DFT results

Task: estimate the r2SCAN+DMFT at 600 K with a fixed double counting, paramagnetic result for Fe7Ga (I4/mmm).
Answer: charge gap of the paramagnetic DMFT solution 0.0 eV, largest unscreened (instantaneous) local moment along one axis within DMFT 2.60 Bohr magnetons and long-time μ_loc (DMFT) 2.31 Bohr magnetons

Task: estimate the G0W0@HSE06 result for CaIn2P2 (P63/mmc).
Answer: minimum direct energy gap Eg from HSE06-based G₀W₀ 1.52 eV and difference between the lowest direct and fundamental band gaps (E_dir − Eg) from G₀W₀ on top of HSE06 0.12 eV

Q: What does r2SCAN+rVV10 give for AgAlSnTe4 (I-4)?
A: The B0 is 30 GPa.

Task: estimate the r2SCAN result for Mg5Rh6Sb (Immm).
Answer: shear modulus of elasticity 81 GPa and modulus of elasticity 203 GPa

Task: estimate the PBEsol+DMFT at 600 K result for Mn3O4 (I41/amd).
Answer: magnetic-ion character at the poorer band edge in DMFT, set to 0 if gapless or if a wide band determines the gap 63 %

Q: What does r2SCAN give for Ni4V6O15 (C2/c)?
A: The calculated density is 5.36 g/cm³, the formation energy with respect to competing phases is 21 meV atom⁻¹ and the crystal binding energy relative to isolated atoms is 5.75 eV/atom.

Q: What does r2SCAN give for LaAsS3 (Pna21)?
A: The E_f is -1.33 eV/atom.

Q: What does HSE06+D3 give for AgCuCdSiS4 (I-4)?
A: The net magnetization is 0.00 Bohr magnetons per atom.

Task: estimate the r2SCAN result for AgMg2AlSe4(120) surface (Pmn21).
Answer: surface energy per unit area 0.43 J m⁻²

Task: estimate the r2SCAN result for L12 TaCo3 (Pm-3m).
Answer: volume per atom 11.8 Å³/atom
In experiments on TaCo3 (Pm-3m), the volume is 12.36 Å³/atom (diffraction).

Q: What does r2SCAN give for Cu4MnS4 (P-43m)?
A: The E_f is -0.44 eV/atom.

Q: What does r2SCAN give for SrFe2Ge2 (C2/m)?
A: The E_f is -0.26 eV/atom.

Task: estimate the r2SCAN result for MgMnGe (P4/nmm).
Answer: E_f -0.30 eV/atom

Task: estimate the r2SCAN result for ZrCrMn (Pm).
Answer: B0 89 GPa

Task: estimate the r2SCAN result for NbWB2 (Amm2).
Answer: net magnetization 0.00 Bohr magnetons per atom

Task: estimate the HSE06 result for Au2SnSeS2 (Cmc21).
Answer: calculated Eg 2.07 eV

Task: estimate the r2SCAN result for Cs2HgSnSe4 (I-42m).
Answer: net magnetization 0.00 Bohr magnetons per atom

Q: What does r2SCAN give for pyrochlore Ca2Ta2O7?
A: The B0 is 164 GPa.

Task: estimate the r2SCAN result for Li2Mo3S4 (P-1).
Answer: E_f -1.08 eV/atom

Q: What does HSE06 give for Ra8Sb4O17 (Cm)?
A: The calculated Eg is 3.06 eV.

Q: What does HSE06 give for 2Ha-TaSe2?
A: The calculated Eg is 0.00 eV.
As measured, TaSe2 (P63/mmc) has a band gap of 0 eV (2H, a metal, no gap).

Q: What does r2SCAN+rVV10 give for GeTe2(101) surface (I-42d) (remark: may be polar)?
A: The surface energy per unit area is 0.48 J m⁻².

Task: estimate the r2SCAN result for the (301) surface of HfVTc (Imma).
Answer: surface energy per unit area 3.02 J m⁻²

Task: estimate the r2SCAN result for Fe6CoSi (R-3m).
Answer: net magnetization 2.12 Bohr magnetons per atom